Simulation summary

Task: estimate the r2SCAN+rVV10 result for ScSb3Te6 (P21/m).
Answer: E_form -0.39 eV atom⁻¹

Task: estimate the r2SCAN+rVV10 result for SbTe (P-3m1).
Answer: E_form -0.11 eV atom⁻¹

Q: What does rev-vdW-DF2 give for TlPbSe₂ (R-3m)?
A: The E_form is -0.39 eV atom⁻¹.

Task: estimate the r2SCAN+rVV10 result for CuPt-ordered In₀.₅Ga₀.₅P.
Answer: E_form -0.39 eV atom⁻¹

Q: What does r2SCAN meta-GGA give for KScO₂ (R-3m)?
A: The E_form is -3.02 eV atom⁻¹.

Q: What does r2SCAN+U give for Li₃VF₆ (Pna2₁)?
A: The E_form is -3.20 eV atom⁻¹.

Task: estimate the r2SCAN meta-GGA result for fluoborite (Mg₃(BO₃)F₃).
Answer: E_form -3.34 eV atom⁻¹

Q: What does revTPSS give for Ti₅NbFe₄ (R-3m)?
A: The E_form is -0.23 eV atom⁻¹.

Task: estimate the r2SCAN+U result for Rb₂CrSe₃ (Cmcm).
Answer: E_form -0.94 eV atom⁻¹

Task: estimate the r2SCAN meta-GGA result for GeMoO₂ (R-3m).
Answer: E_form -1.28 eV atom⁻¹

Q: What does r2SCAN meta-GGA give for LiSi3P3 (Pbam)?
A: The E_form is -0.28 eV atom⁻¹.

Q: What does r2SCAN meta-GGA give for Co₂RhS₄ (Imma)?
A: The E_form is -0.57 eV atom⁻¹.

Task: estimate the r2SCAN meta-GGA result for Ba₂ZnO₃ (Pnma).
Answer: E_form -2.43 eV atom⁻¹

Q: What does r2SCAN meta-GGA give for La₃FeInS₇ (P6₃)?
A: The E_form is -1.82 eV atom⁻¹.

Q: What does r2SCAN meta-GGA give for Eu3PbO (Pm-3m)?
A: The E_form is -1.69 eV atom⁻¹.

Task: estimate the revTPSS result for LaMgAg (P-62m).
Answer: E_form -0.23 eV atom⁻¹

Task: estimate the r2SCAN meta-GGA result for Ti2MnCo5B2 (P4/mbm).
Answer: E_form -0.46 eV atom⁻¹

Task: estimate the r2SCAN meta-GGA result for L21 Co₂FeAl.
Answer: E_form -0.39 eV atom⁻¹
When Co2FeAl (alloy, Pm-3m) is measured, the formation enthalpy is -90 kJ/mol, or -0.2332 eV/atom (298 K, high-temperature direct synthesis calorimetry).

Q: What does r2SCAN meta-GGA give for Y5Ru19P12 (P-62m)?
A: The E_form is -0.94 eV atom⁻¹.

Q: What does r2SCAN meta-GGA give for α-Cu₂As₂O₇?
A: The E_form is -1.11 eV atom⁻¹.

Task: estimate the r2SCAN meta-GGA result for D03 FeCo₃.
Answer: E_form -0.08 eV atom⁻¹

Task: estimate the r2SCAN meta-GGA result for Ti₂V₃C₄ (C2/m).
Answer: E_form -0.75 eV atom⁻¹

Task: estimate the r2SCAN meta-GGA result for Ta₅Ge₃ (I4/mcm).
Answer: E_form -0.40 eV atom⁻¹

Q: What does r2SCAN meta-GGA give for Mn₅Co₆Ge (P-3m1)?
A: The E_form is -0.17 eV atom⁻¹.